Simulation summary

r²SCAN+U gives MnV4O12 (C2, No. 5) an incompressibility of 57 GPa.
r2SCAN predicts that Sc2HfN3 (Immm, No. 71) has an incompressibility of 236 GPa.
r2SCAN gives HfTi2N3 (Immm, No. 71) an incompressibility of 280 GPa.
r2SCAN predicts that zirconium (Zr) (Fm-3m, No. 225) has an incompressibility of 89 GPa. When Zr (P63/mmc) is measured, the bulk modulus is 95.3 GPa (polycrystal, ultrasonic interferometry).
r2SCAN predicts that Al5As3Se3 (Pmm2) has an incompressibility of 53 GPa.
r2SCAN gives Hf3P (P42/n, No. 86) an incompressibility of 146 GPa.
r2SCAN predicts that Ta4Fe4Si7 (I4/mmm, No. 139) has an incompressibility of 207 GPa.
r²SCAN+rVV10 gives HgPdP2O7 (C2/c, No. 15) an incompressibility of 47 GPa.